Simulation summary

compound	space group	system	functional	remark	calculated energy band gap [eV]	measured
SiO2	P6222	+2.4% uniaxial strain along [0001]	GW (G0W0@PBE)	-	8.67	unstrained SiO2 (quartz, P3121): band gap = 9.0 eV (approximate)
BaCsI₃	Cmcm, orthorhombic	-	GW (G0W0@r²SCAN)	-	6.02	-
TaBiBa₂O₆	R3̄, rhombohedral	-	HSE06@PBE	-	3.66	TaBiBa2O6 (R-3): band gap = 3.2 eV (film, 40 nm, optical absorption)
C₆H₉N₃S₂	P2₁, monoclinic	(001) in-plane biaxial strain of +2.4%	rVV10	-	1.80	-
CH₇N₇O₄	Pc, monoclinic	-	rVV10	doubtful: the cell isn't fully relaxed	2.06	-
Sn₄Rh	P3₁21, trigonal	pressurized to 2 GPa	HSE06	-	0.00	-
BiLaMg₂O₆	R3, rhombohedral	-	HSE06	-	3.16	-
GaNaCl₃Br	Cm, monoclinic	-1.2% uniaxial deformation along [010]	GW (G0W0@HSE06)	-	7.26	-
Ni₂LaN₄	I4₁/a, tetragonal	-	rMS-RPBEl	-	0.00	-
CaCuAsF	P4/nmm	-	HSEsol	-	0.00	-
4BS (Pb₅SO₈)	-	(001) in-plane biaxial strain of +2%	GW (G0W0@PBE)	-	3.17	-
InZnPS	R3m, rhombohedral	-	CAM-B3LYP	-	4.39	-
ordered Na₀.₅K₂.₅P	P3m1, trigonal	-	HSE06	-	0.76	-
VLuNO	P4/mmm, tetragonal	(001) in-plane biaxial strain of +3%	HSE06	-	2.10	-
Cr₂Nb₂CN₂	Imm2, orthorhombic	-	HSE06	-	0.00	-
Al₆Zn₆ScY₂	Fmmm, orthorhombic	-2.4% uniaxial deformation along [001]	BEEF-vdW	-	0.00	-
CaMgS2	Pmmn	-	r²SCAN	-	2.43	-
CaS₂O₇	P1̄, triclinic	-	HSE06	-	7.63	-
C₈H₁₂N₄	P1̄, triclinic	-	LDA	-	2.85	-
chalcopyrite AgAlS2	I-42d	+2% biaxial strain in the (100) plane	HSE06	-	3.09	unstrained AgAlS2 (chalcopyrite, I-42d): band gap = 3.13 eV
FeCoY₂CSi₂	Cm, monoclinic	-	HLE17	-	0.00	-
C₄H₄N₆S₅	P2₁/c, monoclinic	-	HSE06+D3	-	1.91	-
Al₅PtNi₂	Imm2, orthorhombic	-	LDA	-	0.00	-
CsLaSe₂	R3̄m, rhombohedral	-	PBEsol	-	2.07	-
Li₅HCl₄	I4/mmm, tetragonal	-1% uniaxial deformation along [110]	HSE03	-	5.60	-
Mo₃VSe₅Te₃	P3m1, trigonal	-	optB88-vdW	-	0.00	-
Ag2CdSnSe2Te2	C2	-	mBJ	-	0.57	-
Ag₄Be₂SiGeTe₈	Amm2, orthorhombic	-	PBEsol	-	0.00	-
Cu2WCl6	R3	-	HSE06+D3(BJ)	doubtful: a missing or small moment may come from starting with too little spin, or none	0.00	-
SnNiMn	P6₃/mmc, hexagonal	same cell size and shape as MnNiGe	HSE06	-	0.00	-
GaSr₂SiAs	P2₁/m, monoclinic	-	HSEsol	-	0.31	-
MgPb₃S₄	Cmmm, orthorhombic	-	mBJ	-	0.93	-